Benchmark for Tm2NiAs2 (P63/mmc)

### Volume
| source | value | notes |
|---|---|---|
| experiment | 19.85 Å³/atom | diffraction |
| r²SCAN | 19.66 Å³/atom | calculated |
| GGA-PBE | 20.03 Å³/atom | calculated |